First-principles data

| Crystal | Symmetry | System | Theory | Remark | Result | observed |
|---|---|---|---|---|---|---|
| Y3Au3Sb4 | I-43d | temperature: 600, carriers: holes, doping: 19 | DFT (r2SCAN) | - | hole drift mobility along the second-best axis at T = 600 K from AMSET 22 cm²/(V s); relative contribution of polar optical phonons to hole scattering in the pure crystal at 600 K 91 %; 1/τ_POP (holes, pure crystal, 600 K) 43.3 per ps; hole drift mobility μ computed using AMSET at a carrier density of 10¹⁹ cm⁻³ and 600 K 19 cm²/(V s); AMSET-predicted p-type electrical conductivity at a carrier density of 10¹⁹ cm⁻³ and T = 600 K 31 S/cm; (S²σ)_max for hole doping along the highest-PF axis (AMSET, T = 600 K) 56.8 μW/(cm K²) | - |
| ordered In0.25Ga0.75N | No. 215 | temperature: 300 | Boltzmann equation in PET-MAD, on a structure that the potential relaxed and DFT didn't | - | off-diagonal fraction κOD/κL at room temperature (phonon Boltzmann transport, MLFF) 1.00 %; MLIP-BTE ratio of four-phonon to total scattering for heat-conducting modes at room temperature 5.0 %; phonon mean free path at 50% cumulative lattice thermal conductivity at room temperature (BTE, machine-learning potential) 226.4 nm; lattice thermal conductivity along the a axis at room temperature from the Boltzmann transport equation with a machine learning interatomic potential 92.74 W/mK; κL along b at room temperature (BTE, MLIP) 92.74 W/mK; lattice thermal conductivity along the c axis at room temperature (BTE, MLIP) 92.74 W/mK | In0.25Ga0.75N (alloy, P63mc): thermal conductivity = 2.8 W/(m K) (film, 608 nm, 295 K, time-domain thermoreflectance) |
| cristobalite-like BPO4 | - | - | hybrid DFT (HSE06) | - | ΔEf -2.42 eV per atom | - |
| zinc-blende CdSe | F-43m | - | hybrid DFT (HSE06) | - | computed min. direct gap 1.47 eV; computed band gap including spin-orbit coupling 1.34 eV; density 5.48 g cm⁻³; energy relative to the most stable decomposition products -432 meV atom⁻¹ | band gap = 1.7 eV (sphalerite, 300 K, direct), density = 5.74 g/cm³ (zincblende, 300 K) |
| CdZnAs4 | Pc | - | DFT (r2SCAN) | - | net magnetic moment μ 0.00 μB per atom | - |
| AgMg2AlS4 | No. 121 | - | a fit to the RPA's screening (on r²SCAN's bands) | - | inverse screening length 1.23 Å⁻¹ | - |
| Sc2TiB5 | No. 63 | - | DFT (r2SCAN) | - | net magnetic moment μ 0.00 μB per atom | - |
| α-GeTe | - | - | HSE06, on the structure from r²SCAN+rVV10 | - | high-frequency dielectric constant (HSE06) 31.78 | electronic permittivity = 37 (crystalline, degenerate p-type) |
| K3Y2ScS6 | No. 12 | - | DFT (r2SCAN) | - | bulk modulus B0 49 GPa | - |
| Cr2O3 | No. 167 | - | DFT (r2SCAN) | - | shear modulus 118 GPa; E 304 GPa | shear modulus = 123.2 GPa (eskolaite, single crystal, 298 K, isotropic average), Young's modulus = 283 GPa (bulk oxide) |
| Ba3NTe | No. 194 | - | r²SCAN+rVV10, for the best-conducting or the mean polarisation | above a zero of ε1 at 1.31 eV that is too damped to count | energy of the first plasmon for the polarisation of highest conductivity or averaged over polarisations 9.75 eV | - |
| CsZrTiNbO7 | No. 2 | - | r²SCANh | - | computed min. direct gap 4.71 eV; density 4.33 g cm⁻³ | - |
| Ba4InSb3O12 | I41/amd | - | r²SCAN+rVV10 | - | ΔEf -2.39 eV per atom | - |
| GaSiTe | No. 166 | - | ensemble Monte Carlo (on r²SCAN's valleys corrected by HSE06) | with couplings borrowed from higher states | electron drift velocity vd at E = 100 kV/cm 0.60 10⁷ cm/s | - |
| NaCaAg4 | No. 216 | - | DFT (r2SCAN) | - | line resistivity at 8 nm linewidth and 300 K (square cross-section, r2SCAN) 28.9 μΩ·cm | - |
| Ge5Te6Cl8 | No. 147 | - | r²SCAN+rVV10 | - | shear modulus 4 GPa; E 10 GPa | - |
| Sr3RuO5 | No. 123 | (110) facet | DFT (r2SCAN) | - | E_surf 0.91 J m-2 | - |
| half-Heusler VFeSb | - | - | DFT (r2SCAN) | - | shear modulus 44 GPa; E 108 GPa | - |
| Mg6TiO8 | Fm-3m | temperature: 300 | hybrid DFT (HSE06) | - | lattice thermal cond. κ_latt ∥ c (T = 300 K, HSE06, Boltzmann eq.) 11.47 W/mK | - |
| Cu3Ge | No. 194 | - | DFT (r2SCAN) | - | density 8.24 g cm⁻³; energy relative to the most stable decomposition products 92 meV atom⁻¹; cohesive energy per atom 3.80 eV per atom; electronic density of states at the Fermi level N(EF) 0.27 per eV per atom | - |
| Ta3CN | No. 160 | - | DFT (PBEsol) | - | bulk modulus B0 302 GPa | - |
| Cs2Au5In8 | No. 164 | spin-orbit: if heavy | the Boltzmann equation for a metal (on r²SCAN's electron-phonon coupling, with PBEsol's spin-orbit correction) | - | ρph(300 K) from r2SCAN with any SOC correction 37.79 μΩ·cm; e-ph-limited resistivity at room temperature, minimised over current direction 25.27 μΩ·cm; ratio of the largest to the smallest principal resistivity 170.08; electron mean free path λ at room temperature (r2SCAN, with any SOC correction) 8.6 nm; τ_Drude (300 K, r2SCAN, SOC-corrected where applicable) 10.5 fs; r2SCAN resistivity of a square wire of width 8 nm at room temperature, including any spin-orbit correction 40.1 μΩ·cm | - |
| Hf2Mo2C3 | No. 12 | (101) facet | DFT (r2SCAN) | - | E_surf 2.22 J m-2 | - |
| CaAgTeF | P4/nmm | - | DFT (r2SCAN) | - | bulk modulus B0 58 GPa | - |
| CaIrO3-type Al2O3 | No. 63 | - | r²SCAN0 | - | computed band gap Eg 8.18 eV | Al2O3 (R-3c): band gap = 9.0 eV |
| CsIr3Te8 | No. 12 | - | DFT (r2SCAN) | - | mean atomic volume 31.7 A^3/atom | - |
| HgCd2ZnSe4 | No. 121 | temperature: 300 | Boltzmann equation in PET-MAD, on a structure that the potential relaxed and DFT didn't | - | Tr(κL)/3 at room temperature (BTE, ML interatomic potential) 1.54 W/mK; maximum directional lattice thermal conductivity κ_lat at room temperature (BTE with MLIP force constants) 1.57 W/mK; min. principal κL (300 K, BTE, MLIP) 1.48 W/mK; MLIP-based Boltzmann-transport lattice thermal conductivity anisotropy (highest/lowest direction) at room temperature 1.06; average isotopically pure lattice thermal conductivity at room temperature (BTE, machine-learning potential) 1.55 W/mK; avg. phonon linewidth/frequency (300 K, BTE, ML potential) 3.70 % | - |
| K2Cu2(SeO3)3 | No. 14 | temperature: 300 | Boltzmann equation in r²SCAN+U | - | average phonon linewidth-to-frequency ratio at room temperature from the Boltzmann transport equation with r2SCAN+U 4.00 %; wave-like tunneling fraction of the lattice thermal conductivity at room temperature from the Boltzmann transport equation with r2SCAN+U 33.00 % | - |
| PbS | No. 130 | - | r²SCAN, without spin-orbit coupling, at 300 K | - | conduction-band density of states effective mass 1.36 m₀; DOS effective mass md* for holes 2.18 m₀ | - |
| YTaPt2Sn2 | I-42d | - | DFT (r2SCAN) | - | density 11.37 g cm⁻³; energy relative to the most stable decomposition products -63 meV atom⁻¹; cohesive energy per atom 5.92 eV per atom | - |
| Ti6Si2C | No. 189 | - | phonons alone in r²SCAN, at 300 K | - | r2SCAN electron mean free path at room temperature 10.5 nm | - |
| KVCl6 | No. 15 | (11-1) facet | r²SCAN+rVV10 | - | E_surf 0.17 J m-2 | - |